Ba3Sr3Se2Te4 (C2) was studied in optPBE-vdW, where its ΔH$_{f}$ equals -1.94 eV/atom.
Within HISS+SOC, Sr$_{2}$Cu$_{3}$O$_{5}$ (Cmmm) is found to have an average DOS within approximately ±0.4 eV of the Fermi level of 0.205 states/eV per atom.
Within rev-vdW-DF2, InAlSe$_{2}$ (C2/c) is found to have a largest normal-mode wavenumber at the simulation cell's Brillouin-zone center of 397.4 1/cm.
Within r2SCAN, Rb2BiSbO4 (C2) (-3% uniaxial strain along [100]) is found to have a minimum optical phonon frequency ω$_{min}$ at the Γ point (imaginary modes negative) of 56.36 1/cm, a mean clamped-ion dielectric constant of 3.583 and a n$_{avg}$ (long-wavelength limit, mean over directions) of 1.893.
Within r2SCAN, BaPdCuGa (R3m) is found to have a minimum optical phonon frequency ω$_{min}$ at the Γ point (imaginary modes negative) of 46.74 1/cm.
MnFe2Co3 (P4/mmm) (+2.4% biaxial strain in the (110) plane) was studied in BLYP, where its average DOS within approximately ±0.2 eV of the Fermi level equals 0.418 states/eV per atom, its DOS spin polarization near E$_{F}$ equals -9.45 % and its largest local spin magnetic moment μ$_{spin}$ equals 3.228 Bohr magnetons.
rutile PbO$_{2}$ (under biaxial strain of +1.5% in the (110) plane) was studied in LDA, where its strain energy equals 7.080 meV atom⁻¹ and its avg. in-plane stress (+ = tension) equals 5.574 GPa.
Within vdW-DF, Hf2TaVS4Se4 (C2/m) is found to have a net spin moment of 0.16 μ_B/atom.
Within PBEsol, BaCuZnSn (R3m) is found to have a V/N of 25.1 Å3/atom.
YPtSb (F$\bar{4}$3m) was studied in r2SCAN, where its a equals 6.585 Å, its density equals 9.440 g/cm³, its average nearest-neighbor distance ⟨d$_{NN}$⟩ equals 2.851 Å, its shortest bond length from Y to its first coordination sphere equals 2.851 Å and its largest Y–ligand distance in the first coordination shell equals 2.851 Å. Experimentally, it has a = 6.532 Å (powder).
CdAg$_{2}$SnTe$_{4}$ (I$\bar{4}$2m) was studied in TM (remark: doubtful: it includes the strain energy of another functional's geometry), where its ΔH$_{f}$ equals -0.10 eV/atom.
Within r2SCAN, CsHF (C2/m) is found to have a static k value of 5.6.